How well do first-principles methods describe 2H-SnS2 (P-3m1)?

Lattice constant a: calculated: r2SCAN+rVV10 3.661 Å; r2SCAN+D4 3.663 Å; PBEsol 3.651 Å; r2SCAN+D3(BJ) 3.658 Å; vdW-DF3-opt2 3.683 Å; PBE+D3 3.669 Å; PBE 3.702 Å; LDA 3.632 Å; PBE0 3.663 Å; OFR2 3.655 Å; HSE06 3.66 Å; HSE06+D3 3.648 Å; optB88-vdW 3.71 Å; r2SCAN 3.675 Å | lab: 3.64 Å (hP3); 3.649 Å (single crystal, grown by chlorine vapor transport, 730-680 C, X-ray diffraction); 3.67 Å (CdI2-type layered, single crystal, HRTEM); 3.643 Å (CdI2 type, single crystal)
Electron mobility at 300 K: calculated: PBEsol on HSE06 bands+SOC 74.48 cm²/(V s) | lab: 46 cm²/(V s) (single crystal, 298 K, n-type, vapor transport, annealed 500 C in <1 atm sulfur)
Density: calculated: optB88-vdW 4.31 g/cm³; r2SCAN+rVV10 4.39 g/cm³; r2SCAN+D3(BJ) 4.406 g/cm³; r2SCAN+D4 4.35 g/cm³; PBE+D3(BJ) 4.495 g/cm³; rVV10 4.29 g/cm³; r2SCAN 4.14 g/cm³; HSE06+D3 4.65 g/cm³; vdW-DF-cx 4.45 g/cm³; rev-vdW-DF2 4.38 g/cm³; vdW-DF3-opt2 4.43 g/cm³ | lab: 4.5 g/cm³ (288 to 298 K); 4.51 g/cm³ (hexagonal); 4.3 g/cm³; 4.46 g/cm³ (berndtite (beta))